Computed values

## SiC in I212121
GGA-PBEsol results
volume per atom: 10.9 Å³ per atom
experiment: SiC (R3m): volume 10.36 Å³/atom (diffraction)

## Ag1 Al1 in R-3m, rhombohedral
r²SCAN results
K0: 102 GPa

## Ga4 S1 Se1 Te2 in P3m1, trigonal, -1.2% (0001) biaxial strain
PET-MAD-S 1.6+D3(BJ) (machine-learned potential) results
lowest zone-center optical phonon frequency (negative if imaginary): 20.42 1/cm

## Ag2 Cu1 Sn1 in Pmn21, orthorhombic, pressure: 15 GPa
GGA-PBEsol results
D(E) averaged from about 0.2 eV below to about 0.2 eV above EF: 0.226 states/eV per atom

## Bi1 Ge2 In3 Se8 in C222, orthorhombic
PET-OMAD-S (machine-learned potential) results
heat of formation: -0.29 eV atom⁻¹

## Cr1 N3 Nb1 Ti1 in P3m1, trigonal
PET-OMat-S (machine-learned potential) results
remark: without LO-TO splitting
top zone-centre optical mode: 566 1/cm

## rock-salt ScBi in Fm-3m
revTPSS results
D(E) averaged from about 0.2 eV below to about 0.2 eV above EF: 0.190 states/eV per atom
average electron speed at the Fermi level: 6.519 10⁵ m/s
isotropic shear modulus μ (Hill approximation): 33.47 GPa
Young's modulus (Voigt–Reuss–Hill average): 85.49 GPa
elastic stiffness c11: 153.1 GPa
elastic stiffness c12: 19.36 GPa

## Ba1 O6 Sr1 Ti2 in Amm2, orthorhombic
GGA-PBEsol results
volume per atom: 12.3 Å³ per atom

## CuZnO2 in R-3m, at 12 GPa
PET-OMat-S (machine-learned potential) results
volume per atom: 9.3 Å³ per atom

## cubic Hf3N4 in I-43d, cubic
HSE06@PBE results
calculated direct band gap: 2.145 eV
experiment: band gap 1.8 eV (at an unstated temperature, by x-ray absorption and emission)

## Ge2 Mg1 O7 Sr2 in P-421m, tetragonal, +1% [001] uniaxial strain
r²SCAN results
effective mass of electrons: 0.42 m₀

## Ag2BC2 in I4/mmm
SevenNet-l3i5 (machine-learned potential) results
volume per atom: 12.8 Å³ per atom

## ZrPtSe2Te2, sheet, +3% biaxial strain in its plane
PET-OMAD-S (machine-learned potential) results
E_strain: 13.48 meV atom⁻¹
mean in-plane 2D stress (positive = tensile): 1.714 N/m

## Al1 Ga1 In2 O6 in R3, rhombohedral
GGA-PBE results
effective mass of electrons: 0.22 m₀

## Mo3ReS4Se4 in P-6m2, -1% biaxial strain in the (0001) plane
PBE+D3(BJ) results
volume per atom: 18.2 Å³ per atom

## wurtz-stannite Li2CdSnS4
HSE06@PBE results
calculated direct band gap: 2.999 eV
experiment: band gap 3.26 eV (orthorhombic)

## Cu2 S3 Se1 Sn1 Zn1 in P1, triclinic, ordered P1 structure with 50% unlike-atom pairs
r²SCAN results
volume per atom: 20.6 Å³ per atom

## Ga1 In2 O6 Sc1 in R3, rhombohedral
GGA-PBE results
effective mass of electrons: 0.28 m₀

## KLiTa2O6 in R3, at 3 GPa
GGA-PBEsol results
a: 5.470 angstrom
unit cell dimension c: 13.78 angstrom
volumetric mass density: 7.029 g/cm³
average nearest-neighbor distance ⟨dNN⟩: 2.017 angstrom
shortest Ta–neighbor distance in the first coordination shell: 1.929 angstrom
largest Ta–ligand distance in the first coordination shell: 2.039 angstrom

## N5 Nb4 Zr1 in I4/mmm, tetragonal
LDA results
volume per atom: 10.6 Å³ per atom

## Cu1 Ni3 in I4/mmm, tetragonal
GGA-PBE results
volumetric mass density: 8.941 g/cm³
average nearest-neighbor distance ⟨dNN⟩: 2.504 angstrom
a: 3.548 angstrom
unit cell dimension c: 7.070 angstrom
minimum distance from Ni to any other atom: 2.504 angstrom

## C1 N1 Ru1 Ti1 in P63mc, hexagonal, pressure: 4 GPa
GGA-PBEsol results
D(E) averaged from about 0.2 eV below to about 0.2 eV above EF: 0.446 states/eV per atom

## Ba2 O6 Ru1 Ti1 in Pmm2, orthorhombic
revTPSS results
calculated Eg: 0.00 eV

## Al4TeSe2S, sheet
LDA results
a: 3.743 angstrom
lattice parameter b: 6.444 angstrom
average nearest-neighbor distance ⟨dNN⟩: 2.413 angstrom
thickness d from the bottommost to the topmost atom: 5.135 angstrom
shortest Te–neighbor distance in the first coordination shell: 2.613 angstrom
largest Te–ligand distance in the first coordination shell: 2.636 angstrom